DFT results

Experimentally, CuBr (F-43m) has a volume of 23.09 Å³/atom (diffraction). We ran GFN1-xTB (tight binding) on γ-copper(I) bromide in F-43m and found that its V/N is 24.5 Å3/atom. We ran MS-PBEl on Ru7V6 in R-3m and found that its theoretical Eg is 0.00 eV. When ordered Ta2.5Nb2.5Mn in Pmmm is calculated with OFR2 (remark: doubtful: it includes the strain energy of another functional's geometry), the ΔEf is -0.01 eV atom⁻¹. We ran r²SCAN on Au2CoCuIn in P3m1 and found that its density of states within about 0.2 eV of the Fermi energy is 0.443 states/eV per atom, its spin polarisation of the electronic states near the Fermi level is -30.77 % and its maximum site-projected spin moment is 1.882 μ_B. We ran r2SCAN+D3(BJ) on C4H10N4O2 in P21/c and found that its effective mass of electrons is 2.59 m_0. We ran r²SCAN on AuCuF2Pb2S2 in P-4m2 and found that its mass density is 8.947 g cm⁻³, its average nearest-neighbor distance is 2.550 Å, its lattice parameter along the a axis is 3.974 Å, its c lattice constant is 9.130 Å and its average Au-site bond length (8 nearest neighbors) is 2.695 Å. We ran HSE12 on AsGaRh2 in Pmc21 and found that its theoretical Eg is 0.00 eV. We ran LDA on GeIn4Sb2Se in I-42m and found that its ΔEf is -0.13 eV atom⁻¹. When Tl3U (Pm-3m) is measured, the ordered moment is 1.6 μB (AuCu3 type, for U, 4.2 K, neutron diffraction). We ran PBEsol+U on Tl3U in Pm-3m and found that its density of states within about 0.4 eV of the Fermi energy is 1.622 states/eV per atom and its maximum site-projected spin moment is 2.549 μ_B. We ran PBEsol on ordered Ba5N2Se0.5S1.5 in P1 and found that its harmonic mean of the directional hole effective masses is 2.343 m_0, its VRH shear modulus G is 13.16 GPa, its E_Hill is 34.85 GPa, its Poisson's ratio (Voigt–Reuss–Hill average) is 0.324 and its polycrystalline longitudinal elastic wave velocity vl is 3.179 km s⁻¹. When MgLa2FeO6 in C2/m (at 4 GPa) is calculated with PBEsol, the density of states within about 0.2 eV of the Fermi energy is 0.517 states/eV per atom, the spin polarisation of the electronic states near the Fermi level is -100 % and the maximum site-projected spin moment is 1.651 μ_B. We ran evGW0@r2SCAN on CaF4In2 in I4/mmm and found that its theoretical direct band gap is 3.590 eV and its 50th-percentile optical transition energy is 4.962 eV. In experiments on C11H20N2O3 (P1), a = 6.006, b = 6.878, c = 7.972 Å (single crystal, 298 K, single-crystal X-ray diffraction, on the paper's own axes). When C11H20N2O3 in P1 (at 2 gigapascals) is calculated with r2SCAN+D3(BJ), the lattice parameter along the a axis is 5.659 Å, the b is 6.806 Å, the c lattice constant is 7.295 Å, the mass density is 1.438 g cm⁻³, the average nearest-neighbor distance is 1.125 Å and the shortest H–X distance (X in the first shell) is 1.063 Å. We ran LDA on Al6Ni5 in Immm and found that its ΔEf is -0.66 eV atom⁻¹. We ran LDA on litharge (lead(II) oxide) (under uniaxial strain of +2% in the [110] direction) and found that its ΔE vs. the undeformed cell is 3.140 meV per atom and its stress along the uniaxial loading direction (positive for tension) is 2.676 GPa. We ran PBEsol on C2CaCoOs in I-4m2 and found that its K0 is 131 GPa. When BaOsGeO6 in P312 is calculated with HSE06 (remark: doubtful: it includes the strain energy of another functional's geometry), the ΔEf is -1.69 eV atom⁻¹. When AlPd2Cu in P4/mmm is calculated with PBEsol, the K0 is 182 GPa. Measurements on GeTe (Fm-3m) find a volume of 26.81 Å³/atom (diffraction). We ran LDA on cubic germanium telluride in Fm-3m and found that its V/N is 25.2 Å3/atom. When ordered Cd0.5Zn0.5Te in Pna21 (under uniaxial strain of -1.2% in the [001] direction) is calculated with r²SCAN, the effective mass of electrons is 0.10 m_0. When CCrMnSc2Si2 in Cm (33% unlike-species pairs, Cm ordering) is calculated with AM05 (remark: doubtful: it includes the strain energy of another functional's geometry), the ΔEf is -0.63 eV atom⁻¹. We ran PBEsol on Hg3Mg3Se5Te in P3m1 (lattice fixed to that of Cd3Hg3Se5Te) and found that its average nearest-neighbor distance is 2.654 Å and its average Mg-site bond length (4 nearest neighbors) is 2.650 Å. We ran PET-OMat-S (machine-learned potential) on AgAl2Ni6 in Fmmm and found that its minimum optical phonon frequency ω_min at the Γ point (imaginary modes negative) is 99.98 cm-1. We ran r²SCAN on AlLu2O7Ta in Cmcm and found that its harmonic mean of the directional hole effective masses is 1.685 m_0.